First-principles data

Formula	Space group	System	Theory	Remark	Result	experiment
Pb2ZrTiO6	P4/mmm	-	PBEsol	-	theoretical lowest direct bandgap 1.642 eV	-
Cu$_{2}$Co$_{3}$Ni$_{3}$	#99	-	SevenNet-0 (machine-learned potential)	-	ΔE$_{f}$ 0.09 eV per atom	-
BaSrZr$_{2}$O$_{6}$	#63	biaxially strained by -0.8% in the (001) plane	r²SCAN	-	maximum first-shell O–neighbour separation r$_{max}$ 2.113 angstrom; out-of-plane strain normal to (001) 0.578 %	-
HgZnSeTe	R3m	-	PBEsol	-	ΔE$_{f}$ -0.29 eV per atom	-
SnGeS$_{4}$	-	nanosheet, uniaxial strain of -1% in the sheet plane, transverse to the shortest primitive vector	HSEsol	-	theoretical band gap E$_{g}$ 1.70 eV	-
normal spinel CuGa$_{2}$O$_{4}$	-	-	WC	-	density of states within about 0.4 eV of the Fermi energy 0.460 states/eV per atom; spin polarization near the Fermi level -72.15 %; largest on-site spin moment 0.602 μ_B	-
Mn4Se3Te	Pmm2	-2.4% uniaxial strain along [100]	optB88-vdW+U	-	theoretical band gap E$_{g}$ 0.92 eV	-
InAlO$_{3}$	#221	-	PBE	-	cell volume per atom 10.3 Å^3/atom	-
LaYO$_{3}$	#167	-	MS2	-	ΔE$_{f}$ -3.63 eV per atom	-
Zr3Cl4F2	-	sheet, +1.5% uniaxial strain in its plane, at right angles to a shortest lattice vector	SevenNet-l3i5 (machine-learned potential)	-	energy relative to the unstrained structure 1.308 meV per atom; 2D uniaxial stress σ (positive in tension) 0.924 N/m	-
zinc blende AlN	-	biaxially strained by +2.25% in the (111) plane	MEAM (force field)	-	cell volume per atom 10.6 Å^3/atom	unstrained AlN (P63mc): volume = 10.43 Å³/atom (diffraction)
V$_{2}$WCo$_{9}$	#160	-	PBE	-	cell volume per atom 11.1 Å^3/atom	-
LaAgO$_{2}$	#166	uniaxially strained by +2% along [0001], zero transverse strain	PBEsol	-	lowest Γ-point phonon frequency excluding acoustic modes (imaginary reported as negative) 86.39 cm-1	-
TaPbSe2	P-6m2	-	PBE	-	density of states within about 0.2 eV of the Fermi energy 0.414 states/eV per atom; avg. Fermi velocity v$_{F}$ 5.077 10⁵ m/s	-
InAlPSb	R3m	+2% biaxial strain in the (0001) plane, other dimensions held	PBEsol	-	energy relative to the unstrained structure 9.132 meV per atom; average in-plane stress (σ$_{xx}$ + σ$_{yy}$)/2 (tensile > 0) 2.582 GPa	-
HfZrS$_{2}$Se$_{2}$	#164	biaxially strained by +2% in the (0001) plane	PET-OMAD-S+D3(BJ) (machine-learned potential)	-	lowest Γ-point phonon frequency excluding acoustic modes (imaginary reported as negative) 34.36 cm-1	-
PtPdSe$_{2}$S$_{2}$	#14	biaxially strained by +0.8% in the (001) plane	PBE	doubtful: it relaxed to a cell whose proportions differ from the given one's by over 8%	theoretical band gap E$_{g}$ 0.66 eV	-
BiIn$_{3}$PAs$_{3}$	#38	fixed TlIn$_{3}$PAs$_{3}$ cell	PBE+D3(BJ)	-	theoretical band gap E$_{g}$ 0.00 eV	-
Hg$_{2}$STe	#156	-	PBEsol	-	cell volume per atom 29.9 Å^3/atom	-
NaNiSe$_{2}$	#15	biaxially strained by +2% in the (001) plane	PBEsol	-	cell volume per atom 21.1 Å^3/atom	-
GaAlO3	R-3	-3% uniaxial strain along [11-20]	PBE+D3	-	theoretical lowest direct bandgap 3.979 eV	GaAlO3 (alloy, R-3c): band gap = 6.45 eV (film, XPS energy-loss onset)
In$_{2}$GaS$_{4}$	#156	-	r²SCAN+D3(BJ)	-	theoretical band gap E$_{g}$ 0.00 eV	-
Au$_{2}$CuSn$_{3}$	#167	-	PBEsol	-	cell volume per atom 21.2 Å^3/atom	-
Ni2AuSn	Cmcm	+2.4% uniaxial strain along [100], other dimensions held	PBE	-	theoretical band gap E$_{g}$ 0.00 eV	-